DFT results

WC predicts that chalcopyrite ZnGeP2 (I-42d) has a calculated VBM–CBM gap of 1.11 eV. When it is measured, the band gap is 2.0 eV (single crystal, absorption edge and electroreflectance). HSEsol gives zirconium niobium molybdenum germanide (ZrNbMo2Ge2) (P4mm) a calculated VBM–CBM gap of 0.00 eV. HSE gives intermetallic CoPd3 (P4/mmm) (-2% (001) biaxial strain) a calculated VBM–CBM gap of 0.00 eV. HSE predicts that VRuCoPt (Pmmm) has a calculated VBM–CBM gap of 0.00 eV. HSE gives VCu (Pm-3m) a calculated VBM–CBM gap of 0.00 eV. PBEsol+DMFT predicts that intermetallic RuPdAl2 (P4/mmm) has a calculated VBM–CBM gap of 0.00 eV. r2SCAN+rVV10 gives Sr2Mn2OTe2F2 (I4/mmm) (-0.5% uniaxial strain along [110]) a calculated VBM–CBM gap of 1.11 eV. r²SCAN predicts that calcium aluminum vanadium oxide (Ca2AlVO6) (Fm-3m) has a calculated VBM–CBM gap of 1.50 eV.